Computed values

In₃Ga₂P₄Sb (#8), (010)-oriented surface, 6.2 Å thick by TM -> electron affinity χ 4.65 eV
Pb5Sn2S7 (P-1), (010) surface, 13.0 Å film by DFT-PBEsol -> electron affinity χ 3.60 eV
FrAuSe (#63), (100)-oriented surface, 7.3 Å thick by DFT-PBEsol -> electron affinity χ 2.50 eV
Cd2SnO4 (C2/m), (010) surface, 8.2 Å film by HISS+SOC -> electron affinity χ 4.08 eV
AuAlS2 (P42/m), (101) surface, 12.5 Å film by WC -> electron affinity χ 3.34 eV
Ba₂N₂F (#15), (010)-oriented surface, 8.2 Å thick by DFT-PBEsol -> electron affinity χ 1.23 eV
MnC2O6 (R-3), sheet, 4 layers by DFT-HSE06 -> electron affinity χ 5.66 eV
Mo₃S₂SeTe₃ (#8), two-dimensional crystal, 1 layer thick by DFT-HSE06 (remark: doubtful) -> electron affinity χ 4.07 eV
Cd₃Hg₂S₄Se (#119), (100)-oriented surface, 6.3 Å thick by DFT (LDA) -> electron affinity χ 4.59 eV
Ra₂TeH₂ (#139), (101)-oriented surface, 8.5 Å thick by DFT-HSE06 -> electron affinity χ 0.73 eV
HfO₂, (110)-oriented film, approx. thickness 11 Å, S instead of the outermost O by HSE12+SOC (remark: doubtful) -> electron affinity χ 3.47 eV
Cd₃S₂Te (#43), (010)-oriented surface, 12.8 Å thick by r2SCAN-L -> electron affinity χ 4.19 eV
In₂Al₃N₅ (#5), (100)-oriented surface, 14.6 Å thick by HISS -> electron affinity χ 2.71 eV
SnS (#87), (100)-oriented surface, 11.1 Å thick by DFT-PBEsol -> electron affinity χ 4.07 eV [lab value: SnS (orthorhombic (GeS-type, Pnma)): electron affinity 3.78 eV ((100) face, photoemission plus optical absorption)]
CsHgBrI₂ (#11), (010)-oriented surface, 16.8 Å thick by v2-sregTM -> electron affinity χ 3.71 eV
SrGeF, (11-20)-oriented film, slab thickness of about 8 Å, surface indexed in the ordered cell by BLYP -> electron affinity χ 2.26 eV
W₃Mo₂S₆Se₄ (#8), two-dimensional crystal, 1 layer thick by HISS -> electron affinity χ 3.94 eV
AuInTe₂ (#121), (001)-oriented surface, 13.8 Å thick by DFT-r2SCAN -> electron affinity χ 4.17 eV
CdZnSSe (#31), (100)-oriented surface, 14.2 Å thick by HISS -> electron affinity χ 3.76 eV
SrAgCrTe₃ (#11), (010)-oriented surface, 8.4 Å thick by DFT-HSE06 -> electron affinity χ 4.43 eV
Ag₂TeS₂Se (#36), (010)-oriented surface, 4.2 Å thick by DFT-HSE06 -> electron affinity χ 3.63 eV
BaCuAs (#109), (110)-oriented surface, 6.2 Å thick by DFT-r2SCAN -> electron affinity χ 2.27 eV
RbLiCl₂ (#63), (100)-oriented surface, 4.1 Å thick by DFT-HSE06 -> electron affinity χ 1.63 eV
Bi₂O₂BrI, neutral I-on-Br antisite defect (I_Br) in a sheet, 24-atom supercell by DFT-HSE06 (remark: doubtful) -> electron affinity χ 4.68 eV